KBaVO<sub>3</sub> in No. 64 | PBE+U | net moment 0.00 μB per atom
SrPd in No. 63 | DFT (r2SCAN) | volume 27.3 Å³ per atom
CuAgBrI in R3m | MS2 | computed smallest direct gap 0.868 eV
hexagonal close-packed Al | PET-OMAD-S (machine-learned potential) (remark: without LO-TO splitting) | top optical phonon 305 cm⁻¹
anti-Ruddlesden-Popper Sr<sub>4</sub>Sb<sub>2</sub>O in No. 139 | DFT-PBEsol | density 4.855 g/cm³ | mean distance to the nearest neighbour 2.828 Å | lattice constant a 4.937 Å | lattice constant c 17.12 Å | mean distance from the Sr site to its first shell of neighbours 2.605 Å
Sb2Te3 in R-3m | CHGNet 0.3.0+D3(BJ) (machine-learned potential) | volume 31.6 Å³ per atom [observed: volume = 31.97 Å³/atom (302 K, diffraction)]
WCrO6 in P4/mmm | DFT-PBEsol | energy of formation -1.71 eV per atom
ordered GaP<sub>0.5</sub>As<sub>0.5</sub> in No. 115, shear strain of +0.75% between the [110] and [001] directions | DFT (LDA) | energy relative to the unstrained cell 0.229 meV/atom | shear stress 0.463 GPa
B2 W<sub>0.5</sub>Mo<sub>0.5</sub> in No. 221 | LDA (VWN) | density of states within about 0.2 eV of the Fermi level 0.539 states/eV per atom
Pd<sub>3</sub>Fe in No. 225 | MACE-MPA-0 (machine-learned potential) | energy of formation -0.01 eV per atom [observed: Pd3Fe (Pm-3m): formation enthalpy = -63.99 kJ/mol (high-temperature direct synthesis calorimetry)]
PtNi3 in Pmmm | DFT (LDA) | volume 11.4 Å³ per atom
CoSO4 in Cmcm, at 4.5 GPa | PET-OMat-S (machine-learned potential) (remark: without LO-TO splitting) | top optical phonon 1172 cm⁻¹
delta-NbN | DFT-PBE | density of states within about 0.2 eV of the Fermi level 0.497 states/eV per atom | mean Fermi velocity 8.303 10⁵ m/s | shear modulus (Hill average) 135.0 GPa | Young's modulus (Hill average) 353.6 GPa | elastic constant C11 655.9 GPa | elastic constant C12 135.5 GPa [observed: shear modulus = 165 GPa (Voigt average of elastic constants measured by neutron scattering), Young's modulus = 400 GPa (sound velocity), C11 = 608 GPa (295 K, neutron scattering), C12 = 134 GPa (295 K, neutron scattering)]
Fe7PtPd6 in P4/mmm, -0.75% biaxial strain in the (001) plane | EAM (force field) | energy relative to the unstrained cell 0.646 meV/atom | mean in-plane stress, positive in tension -1.045 GPa
Ti<sub>4</sub>Al<sub>2</sub>CN in No. 164, (0001) biaxial strain, ε = +0.75% | PET-OMat-S (machine-learned potential) | energy relative to the unstrained cell 1.461 meV/atom | mean in-plane stress, positive in tension 2.246 GPa
Ag<sub>6</sub>InSn in No. 123, (001) biaxial strain, ε = +1% | PET-OMat-S (machine-learned potential) | energy relative to the unstrained cell 0.253 meV/atom | mean in-plane stress, positive in tension 0.173 GPa
TaRuIrCo in No. 47, (100) biaxial strain, ε = -1% | DFT (r2SCAN) | volume 13.7 Å³ per atom
Sn3Se5S, sheet | DFT (LDA) | mean electron mass 0.32 electron masses
GaAl<sub>2</sub>As<sub>3</sub> in No. 44 | DFT (r2SCAN) | volume 22.9 Å³ per atom
Cd<sub>3</sub>S<sub>2</sub>Se in No. 164 | PET-OMat-S (machine-learned potential) | volume 21.8 Å³ per atom
ordered AuCl<sub>0.5</sub>Br<sub>0.5</sub> in No. 109 | PBE+D3(BJ) | computed smallest direct gap 2.009 eV
AlSbO<sub>4</sub> in No. 152, (0001) biaxial strain, ε = -1.5% | HSE06@PBE | computed smallest direct gap 4.495 eV
paraelectric LiNbO<sub>3</sub>, at p = 3 GPa | HSE06@PBE | computed band gap 4.59 eV [observed: LiNbO3 (R3c) at ambient pressure: optical gap = 3.78 eV]
ordered GaTe<sub>0.5</sub>Se<sub>0.25</sub>S<sub>0.25</sub> in No. 156 | PBE0 | computed smallest direct gap 1.798 eV